Simulation summary

## platinum zinc germanide (PtZnGe<sub>2</sub>) [P-3m1]
SevenNet-0 (machine-learned potential) results
elastic constant C<sub>11</sub>: 64.56 GPa
elastic constant C<sub>12</sub>: 61.27 GPa
elastic constant C<sub>13</sub>: 34.11 GPa
elastic constant C<sub>33</sub>: 179.8 GPa
elastic constant C<sub>44</sub>: -6.98 GPa

## wurtzite ZnTe [P63mc]
HSEsol results
calculated direct gap E<sub>g</sub>,dir: 1.863 eV
measured: ZnTe (P63mc): band gap = 2.3 eV (nanostructure, micro-photoluminescence of single nanowires at room temperature)